{"compound": "VS2", "system": "sheet, two layers, parallel, S over a deeper S", "method": "PBEsol", "calculated band gap [eV]": 0.00}
{"compound": "rock-salt ZrN", "space_group": "Fm-3m", "observed": "band gap = 0 eV (a metal, no gap)", "method": "PBE", "calculated band gap [eV]": 0.00}
{"compound": "CoCu", "space_group": "P4/nmm", "system": "2/2 superlattice", "method": "PBEsol", "calculated band gap [eV]": 0.00}
{"compound": "In2Al2SbAsP2", "space_group": "Pmm2", "system": "3 + 3 superlattice", "method": "TPSS", "calculated band gap [eV]": 0.43}
{"compound": "MnFe₃Ni₃Co", "space_group": "Amm2", "system": "1/1 superlattice", "method": "PBE", "calculated band gap [eV]": 0.00}
{"compound": "Co2FeSi", "space_group": "Fm-3m", "method": "LDA", "calculated band gap [eV]": 0.00}
{"compound": "ordered SnS₀.₅Se₁.₅", "space_group": "P3m1", "method": "GW (G₀W₀@PBE)", "calculated band gap [eV]": 0.98}
{"compound": "anatase HfO2", "space_group": "I41/amd", "observed": "HfO2 (phase not stated): band gap = 5.6 eV (approximate, gate dielectric)", "method": "HSE06@PBE", "calculated band gap [eV]": 6.29}